Calculated properties

Calculations on FrAs4O6Cl (P6/mmm) with DD-r2SCANH with spin-orbit coupling yield a calculated band gap of 6.01 eV.
Calculations on La2CI2 (R-3m) with HSE06 hybrid DFT yield a calculated band gap of 0.97 eV.
Calculations on LiGeTaO5 (C2/c) with DFT (PBE) yield a calculated band gap of 3.80 eV.
Calculations on TbAuGe2 (Immm) with r2SCAN meta-GGA (remark: 4f levels left out) yield a calculated band gap of 0.00 eV.
Calculations on LiFeF4 (Cm) with r2SCAN+U yield a calculated band gap of 4.30 eV.
With HSE06 hybrid DFT, we obtain for Mg2AlTaN4 (P2/c) a calculated band gap of 2.63 eV.
Calculations on Rb2AgIrCl6 (Fm-3m) with HSE06 hybrid DFT yield a calculated band gap of 2.20 eV.
Calculations on MgBe2H6 (C2/m) with HSE06 hybrid DFT yield a calculated band gap of 3.36 eV.
With HSEsol, we obtain for Li2MgGeSe4 (I-42m) a calculated band gap of 2.75 eV.
Calculations on ArNi2F6 (Fd-3m) with r2SCAN+rVV10 yield a calculated band gap of 0.00 eV.
With HSE06 hybrid DFT, we obtain for CsCdI3 (F222) a calculated band gap of 3.53 eV.
In the lab, CaGdAlO4 (I4/mmm) shows a band gap of 4.5 eV (single crystal). Calculations on CaGdAlO4 (I4mm) with HSE06 hybrid DFT yield a calculated band gap of 4.98 eV.
Experiment gives AuSe (C2/m) a band gap of 0.7 eV (β, bulk). Calculations on beta-AuSe with HSE06 hybrid DFT yield a calculated band gap of 0.14 eV.
Measurements on NaRhO2 (R-3m) find a band gap of 1.8 eV (298 K, UV-vis diffuse reflectance). Calculations on NaRhO2 (Fd-3m) with DD-r2SCANH with spin-orbit coupling yield a calculated band gap of 3.52 eV.
With r2SCAN meta-GGA, we obtain for V6Ge2C (C2/m) a calculated band gap of 0.00 eV.
Calculations on Pm2O3 (P-3m1) with HSE06 hybrid DFT (remark: 4f levels left out) yield a calculated band gap of 5.41 eV.
Calculations on ThGeF8 (P21/m) with r2SCAN+rVV10 yield a calculated band gap of 6.98 eV.
With HSE06 hybrid DFT, we obtain for YAuO2 (R-3m) a calculated band gap of 3.61 eV.
With r2SCAN+U, we obtain for HgCoF8 (C2/m) a calculated band gap of 0.00 eV.
With r2SCAN+D4, we obtain for POF3 (R3m) a calculated band gap of 6.96 eV.
Calculations on NbIBr3 (Immm) with HSE06 hybrid DFT yield a calculated band gap of 1.77 eV.
With HSE06 hybrid DFT, we obtain for TlAuF4 (Immm) a calculated band gap of 3.53 eV.
Calculations on TiFe2C (P4/nmm) with r2SCAN+rVV10 yield a calculated band gap of 0.00 eV.
Calculations on Tb2O2S (P-3m1) with HSE06 hybrid DFT (remark: 4f levels left out) yield a calculated band gap of 4.06 eV.
With HSE06 hybrid DFT, we obtain for Cs2RbAg3Sb2 (R-3m) a calculated band gap of 1.82 eV.
Calculations on CsTlHfO3 (Cmcm) with HSE06 hybrid DFT yield a calculated band gap of 4.07 eV.
With r2SCAN meta-GGA, we obtain for FeRhIr (P4mm) a calculated band gap of 0.00 eV.
With HSE06 hybrid DFT, we obtain for RbAuO2 (Cmcm) a calculated band gap of 3.36 eV.
Calculations on LiMnSe2 (P-3m1) with r2SCAN meta-GGA yield a calculated band gap of 0.00 eV.
With HSE06 hybrid DFT, we obtain for HfCl2 (Pnma) a calculated band gap of 1.31 eV.
Calculations on Tl2Pb(SeO4)2 (R-3m) with HSE06 hybrid DFT yield a calculated band gap of 4.86 eV.
Calculations on LiCaVO4 (Imma) with r2SCAN+U yield a calculated band gap of 3.75 eV.